Simulation summary

Task: estimate the HSE06 hybrid DFT result for NaPb2IO6 [Fm-3m].
Answer: calculated least direct gap 4.28 eV, calculated band gap with spin-orbit coupling 3.86 eV, density 8.04 g/cm³ and energy above competing phases 39 meV/atom

Task: estimate the HSE06 hybrid DFT result for tetragonal Ra₂GaPN₄ [I4̄].
Answer: calculated least direct gap 3.84 eV

Task: estimate the HSE06 hybrid DFT result for monoclinic Li₂Ti₆O₁₃ [C2/m].
Answer: calculated least direct gap 4.65 eV
Measurements on it find a band gap of 3.52 eV (powder).

Task: estimate the HSE06 hybrid DFT result for CaBeI4 [Pmn21].
Answer: calculated least direct gap 4.29 eV

Task: estimate the HSE06 hybrid DFT result for tetragonal Cu₂AuVSe₄ [P4̄2m].
Answer: calculated least direct gap 1.76 eV

Task: estimate the r2SCAN meta-GGA result for La2SiO4Te [Pbcm].
Answer: calculated least direct gap 2.54 eV

Task: estimate the r2SCAN+rVV10 result for trigonal CaZn₂Sb₂ [P3̄m1].
Answer: calculated least direct gap 0.15 eV
In the lab, it shows a band gap of 0.26 eV (polycrystal, thermal gap from the Seebeck maximum).

Task: estimate the HSE06 hybrid DFT result for monoclinic NaTiO(PO₄) [Cc].
Answer: calculated least direct gap 4.84 eV

Q: What does HSE06 hybrid DFT give for Y2WO6 [P212121]?
A: The calculated least direct gap is 4.86 eV.

Q: What does r2SCAN meta-GGA give for tetragonal Ca₂LaHF₆ [I4/mmm]?
A: The calculated least direct gap is 3.52 eV.

Q: What does HSE06 hybrid DFT give for rhombohedral LiTaS₂ [R3m]?
A: The calculated least direct gap is 2.20 eV.

Task: estimate the HSE06 hybrid DFT result for tetragonal LiAgBeF₄ [I4̄].
Answer: calculated least direct gap 5.06 eV

Q: What does HSE06 hybrid DFT give for Th2PON [I-4m2]?
A: The calculated least direct gap is 1.46 eV, the density is 9.26 g/cm³ and the energy above competing phases is 87 meV/atom.

Task: estimate the HSE06 hybrid DFT result for HAsO2 [P21/c].
Answer: calculated least direct gap 5.08 eV

Task: estimate the HSE06 hybrid DFT result for monoclinic NaBiTi₂O₆ [Pc].
Answer: calculated least direct gap 4.05 eV and calculated band gap with spin-orbit coupling 3.88 eV
When Bi0.5Na0.5TiO3 (rhombohedral perovskite, R3c) is measured, the band gap is 3.3 eV. When NaBiTi2O6 (alloy, R3c) is measured, the band gap is 3.26 eV (diffuse reflectance).

Q: What does HSE06 hybrid DFT give for orthorhombic Rb₂CuTaS₄ [Fddd]?
A: The calculated least direct gap is 3.32 eV.

Task: estimate the r2SCAN+rVV10 result for monoclinic CsNaI₂F₄ [C2/c].
Answer: calculated least direct gap 2.49 eV

Q: What does HSE06 hybrid DFT give for monoclinic Cs₂Ti₅O₁₁ [C2/m]?
A: The calculated least direct gap is 4.48 eV.

Task: estimate the HSE06 hybrid DFT result for tetragonal Ra₂IBrF₂ [P4mm].
Answer: calculated least direct gap 5.50 eV

Q: What does HSE06 hybrid DFT give for cubic Ra₂BeF₆ [Fm3̄m]?
A: The calculated least direct gap is 9.30 eV.

Q: What does HSE06 hybrid DFT give for Si3(BO3)4 [I-43d]?
A: The calculated least direct gap is 8.18 eV.

Task: estimate the r2SCAN meta-GGA result for trigonal Na₂PbCl₆ [P312].
Answer: calculated least direct gap 1.78 eV

Q: What does HSE06 hybrid DFT give for Cr2Se2BrCl [Pmm2]?
A: The calculated least direct gap is 1.13 eV.

Task: estimate the HSE06 hybrid DFT result for triclinic YMg₃Al₅Si₃N₁₂ [P1].
Answer: calculated least direct gap 5.05 eV